| crystal | space group | method | result | observed |
|---|---|---|---|---|
| Si5 Sn7 | Pm, no. 6 | r2SCAN | density 4.796 g/cm³; mean distance to the nearest neighbour 2.544 Å; lattice constant a 6.021 Å; lattice constant b 4.279 Å; lattice constant c 13.05 Å; β of the conventional cell 90.02 ° | - |
| TaCoNi2Si5 | Imm2 | r2SCAN | density 6.749 g/cm³; mean distance to the nearest neighbour 2.337 Å; lattice constant a 3.841 Å; lattice constant b 3.850 Å; lattice constant c 16.56 Å; mean distance from the Ta site to its 10 nearest neighbours 2.613 Å | - |
| Ba1 O7 Sc4 | Pmmn, no. 59 | r2SCAN | density 3.883 g/cm³; mean distance to the nearest neighbour 2.065 Å; lattice constant a 3.943 Å; lattice constant b 14.64 Å; lattice constant c 6.361 Å; mean distance from the Sc site to its 4 nearest neighbours 2.044 Å | - |
| Cr1 Fe2 Ta4 Ti1 | P4/mmm, no. 123 | PBEsol | density 13.26 g/cm³; mean distance to the nearest neighbour 2.646 Å; lattice constant a 3.047 Å; lattice constant c 12.61 Å; mean distance from the Cr site to its 14 nearest neighbours 2.806 Å | - |
| sodium indate (NaInO2) | I-42d, no. 122 | r2SCAN | density 4.569 g/cm³; mean distance to the nearest neighbour 2.131 Å; lattice constant a 5.456 Å; lattice constant c 8.293 Å; mean distance from the O site to its 4 nearest neighbours 2.196 Å | - |
| S5 Se1 Sn2 W1 | Cm, no. 8 | r²SCAN+rVV10 | density 5.398 g/cm³; mean distance to the nearest neighbour 2.472 Å; lattice constant a 13.21 Å; lattice constant b 3.556 Å; lattice constant c 8.876 Å; β of the conventional cell 102.9 ° | - |
| Hf3 N1 Si2 | P-3m1, no. 164 | PBEsol | density 10.58 g/cm³; mean distance to the nearest neighbour 2.458 Å; lattice constant a 3.340 Å; mean distance from the Si site to its 6 nearest neighbours 2.679 Å | - |
| ZnPb3S4 | R-3m | r2SCAN | density 7.118 g/cm³; mean distance to the nearest neighbour 2.841 Å; lattice constant a 4.042 Å; lattice constant c 40.33 Å; mean distance from the Zn site to its 6 nearest neighbours 2.666 Å | - |
| F1 O4 Se1 Tl3 | I4/mcm, no. 140 | HSE06 | density 7.256 g/cm³; mean distance to the nearest neighbour 2.172 Å; lattice constant a 7.702 Å; lattice constant c 11.96 Å; mean distance from the Tl site to its first shell of neighbours 2.987 Å | - |
| Bi2 Ge1 N1 | P63/mmc, no. 194 | r2SCAN | density 9.776 g/cm³; mean distance to the nearest neighbour 2.712 Å; lattice constant a 3.507 Å; lattice constant c 16.09 Å; mean distance from the Bi site to its 3 nearest neighbours 2.552 Å | - |
| K2TaSBr5 | I4mm | HSE06 | density 3.920 g/cm³; mean distance to the nearest neighbour 2.747 Å; lattice constant a 7.354 Å; lattice constant c 10.82 Å; mean distance from the K site to its 12 nearest neighbours 3.730 Å | - |
| Co3 Ir1 Ni2 | P2/m, no. 10 | r2SCAN | density 11.74 g/cm³; mean distance to the nearest neighbour 2.463 Å; lattice constant a 4.392 Å; lattice constant b 2.540 Å; lattice constant c 6.166 Å; β of the conventional cell 90.65 ° | - |
| Co1 Ti1 V3 Zr1 | R3m, no. 160 | r2SCAN | density 6.509 g/cm³; mean distance to the nearest neighbour 2.635 Å; lattice constant a 5.049 Å; lattice constant c 12.16 Å; mean distance from the Co site to its 6 nearest neighbours 2.497 Å | - |
| Ag1 Bi1 Sn1 | Cm, no. 8 | PBEsol | density 9.073 g/cm³; mean distance to the nearest neighbour 2.951 Å; lattice constant a 8.348 Å; lattice constant b 4.789 Å; lattice constant c 4.874 Å; β of the conventional cell 125.1 ° | - |
| Fe1 Mg2 N4 P1 | Fmm2, no. 42 | PBEsol | density 3.623 g/cm³; mean distance to the nearest neighbour 1.800 Å; lattice constant a 6.218 Å; lattice constant b 6.222 Å; lattice constant c 9.071 Å; mean distance from the Fe site to its 4 nearest neighbours 1.980 Å | - |
| Cr1 Mn1 Se4 | C2/m, no. 12 | r²SCAN+rVV10 | density 5.691 g/cm³; mean distance to the nearest neighbour 2.478 Å; lattice constant a 12.88 Å; lattice constant b 3.545 Å; lattice constant c 6.144 Å; β of the conventional cell 118.4 ° | - |
| As4 Ga2 Mg1 Si1 | Ama2, no. 40 | HSE06 | density 4.397 g/cm³; mean distance to the nearest neighbour 2.401 Å; lattice constant a 8.003 Å; lattice constant b 8.030 Å; lattice constant c 11.55 Å | - |
| AuSb | P21/m | PBEsol | density 12.08 g/cm³; mean distance to the nearest neighbour 2.813 Å; lattice constant a 4.200 Å; lattice constant b 3.870 Å; lattice constant c 5.616 Å; β of the conventional cell 106.2 ° | - |
| Bi2 Cd1 S4 | C2/m, no. 12 | r2SCAN | density 6.213 g/cm³; mean distance to the nearest neighbour 2.631 Å; lattice constant a 13.15 Å; lattice constant b 3.994 Å; lattice constant c 14.91 Å; β of the conventional cell 115.9 ° | a = 13.12, b = 3.986, c = 14.623 Å (single crystal, 296.2 K, single-crystal X-ray diffraction, on the paper's own axes) |
| Ru3Ag2Co7 | P3m1 | PBEsol | density 10.47 g/cm³; mean distance to the nearest neighbour 2.484 Å; lattice constant a 2.618 Å; lattice constant c 24.91 Å; mean distance from the Ag site to its 12 nearest neighbours 2.677 Å | - |
| As1 Hf1 Sc1 | P4/nmm, no. 129 | r2SCAN | density 8.313 g/cm³; mean distance to the nearest neighbour 2.789 Å; lattice constant a 3.995 Å; lattice constant c 7.468 Å; mean distance from the As site to its 9 nearest neighbours 2.863 Å | - |
| Cu1 O4 Y2 | I4/mmm, no. 139 | PBEsol | density 5.997 g/cm³; mean distance to the nearest neighbour 2.092 Å; lattice constant a 3.826 Å; lattice constant c 11.55 Å; mean distance from the Y site to its 8 nearest neighbours 2.409 Å | a = 3.86, c = 11.72 Å (powder, X-ray diffraction) |
| PtCo2Ge4 | R-3m | r2SCAN | density 9.616 g/cm³; mean distance to the nearest neighbour 2.422 Å; lattice constant a 3.740 Å; lattice constant c 25.80 Å; mean distance from the Co site to its 8 nearest neighbours 2.441 Å | - |
| HfGeO4 | Cmmm | r2SCAN | density 8.002 g/cm³; mean distance to the nearest neighbour 1.932 Å; lattice constant a 6.486 Å; lattice constant b 6.623 Å; lattice constant c 3.044 Å; mean distance from the Hf site to its 6 nearest neighbours 2.058 Å | - |